DFT results

1. (100)-oriented CuNiZrSi₂ surface (space group I-4m2), film thickness 5.6 Å: PBEsol E_vac − EF 4.62 eV
2. (110)-oriented KCsSiH₆ surface (space group F-43m), film thickness 11.4 Å: PBEsol ionization energy 4.31 eV
3. BiGa₂Mg₄SbN₈ (space group Pm): optB88-vdW electron band mass 0.11 mₑ
4. hexagonal GaTe (space group P63/mmc), Si substituting for Te, 25% Si: DSH computed width of the largest electronic gap close to EF 0.516 eV, computed energy gap between occupied and unoccupied states 0.516 eV; vs experimental value: GaTe (P63/mmc): smallest direct gap = 1.45 eV (film, optical transmission)
5. (110)-oriented NiTa₈ surface (space group I4/mmm), film thickness 20.2 Å: optPBE-vdW E_vac − EF 4.97 eV
6. Y5Si3 (space group P63/mcm), Re substituting for Si, 1 in 12: HSE06 substitutional energy 3.13 eV
7. Cr23C6 (space group Fm-3m), B substituting for C, 1 in 6: SevenNet-0 (machine-learned potential) substitutional energy -0.23 eV
8. PtGa₂In₆O₈ (space group Fm-3m): SevenNet-l3i5 (machine-learned potential) atomic volume 15.4 A^3/atom
9. Au₃PdLa₂Ge₄ (space group P-4m2), In_Ge center (site 2 of 3), sublattice concentration 1/16: r2SCAN electronic DOS in a window of about ±0.4 eV centered on the Fermi energy 0.414 states/eV per atom
10. Au₄MgCa₂Sr (space group R-3m): PBEsol elastic stiffness c33 39.16 GPa, elastic stiffness c44 8.81 GPa, Poisson's ratio from the Hill-averaged bulk and shear moduli 0.383, longitudinal sound velocity vl (polycrystalline) 2.515 km s⁻¹, transverse sound velocity vt of the polycrystalline aggregate 1.094 km s⁻¹, ΘD (elastic) 129.9 K
11. HfZrInAl (space group P4mm), neutral In-on-Al antisite, 32-atom cell, from the pure elements: PET-OMat-S (machine-learned potential) defect formation enthalpy ΔHf 0.57 eV
12. (100)-oriented Ga₄Ti₂Ca surface (space group I4/mmm), film thickness 10.2 Å: r2SCAN+SOC electronic DOS in a window of about ±0.2 eV centered on the Fermi energy 0.703 states/eV per atom
13. ordered Hf₀.₂Ti₀.₈C (space group R-3m), Zr_Hf center, sublattice concentration 1/4: PET-OMAD-S (machine-learned potential) substitutional energy 0.26 eV
14. (100)-oriented Rh₂BaGeP surface (space group I4mm), film thickness 6.0 Å: HSE06 (remark: doubtful: it includes the strain energy of another functional's geometry) specific surface energy 1.23 J m-2
15. GaZn₂Y₃ (space group P4/mmm): PET-OMAD-S (machine-learned potential) bulk elastic modulus 62 GPa
16. Sr2Ga2Ge (space group C2/m), (010) surface, 4.2 Å film: r2SCAN mean nearest-neighbor separation 2.764 angstrom, film thickness measured between the outermost atomic centers 3.053 angstrom, shortest interatomic distance 2.421 angstrom
17. bridgmanite (MgSiO₃) (space group Pnma): vdW-DF2 computed width of the largest electronic gap close to EF 6.192 eV, computed energy gap between occupied and unoccupied states 6.192 eV; vs experimental value: MgSiO3 (enstatite, Pbca): band gap = 8.8 eV (300 K, normal-incidence specular reflectance)
18. Pt₆CrNb (space group P4/mmm), Mo_Cr center, sublattice concentration 1/4: PBEsol substitutional energy 0.47 eV
19. Mg4NiO5 (space group C2/m): r2SCAN (remark: doubtful) electron band mass 3.12 mₑ
20. PtSe₂Br₂ (space group C2/m): rVV10 bulk elastic modulus 34 GPa
21. RuO₂ (space group Pa-3), Y_Ru center, sublattice concentration 1/8: r2SCAN substitutional energy -5.28 eV
22. Nb₁₁Ta, (001)-oriented slab, ~15 Å thick: r2SCAN computed energy band gap 0.00 eV
23. MgHg2Te3 (space group Imm2): PBEsol atomic volume 34.2 A^3/atom
24. Hf5Ga2Sb (space group Fmmm), neutral Ga vacancy, 32-atom cell: PBEsol electronic DOS in a window of about ±0.4 eV centered on the Fermi energy 0.947 states/eV per atom